| crystal | symmetry | theory | ΔEf [eV/atom] | measured |
|---|---|---|---|---|
| FeAl6 | Cmcm | OFR2 | -0.2 | - |
| GeSb4Se7 | P-3m1 | vdW-DF-cx | -0.3 | - |
| olivine lithium nickel phosphate | - | r2SCAN+U | -2.3 | - |
| ZrAuIn | F-43m | r2SCAN | -0.6 | - |
| YAgTe2 | P-421m | r2SCAN | -1.1 | - |
| Ca2Al7 | R-3m | r2SCAN | -0.2 | - |
| copper(II) orthovanadate | P-1 | HSE06 | -1.6 | - |
| AlIr2O6 | P321 | r2SCAN | -1.5 | - |
| PdAg4Au4 | I4/mmm | r2SCAN | -0.1 | - |
| SrLaPd | Pnma | r2SCAN+rVV10 | -0.5 | - |
| Sr4Ru2O9 | P321 | r2SCAN | -2.3 | - |
| Cu4ZnAl | C2/m | r2SCAN | -0.1 | - |
| Ti3ON3 | I-43m | r2SCAN | -2.1 | - |
| Ca3Mn2Ge3O12 garnet | I4_1/a | r2SCAN+U | -2.5 | - |
| YGa2 | P6/mmm | r2SCAN | -0.8 | formation enthalpy -204.3 kJ/mol (powder, high-temperature direct synthesis calorimetry) |
| Mg6Ge2Si | Immm | r2SCAN | -0.3 | - |